Computed values

crystal	symmetry	case	functional	result	experiment
Ba2BiInSe5	Cmc21, no. 36	geometry from r2SCAN plus rVV10 nonlocal correlation	PBEsol with ACBN0's U's	theoretical band gap E_g 1.68 eV	optical gap 1.4 eV (powder, 298 K, diffuse reflectance)
mullite-type Bi2Ga4O9	-	-	r²SCANh	volume 12.9 Å^3/atom	volume 12.95 Å³/atom (300 K, diffraction)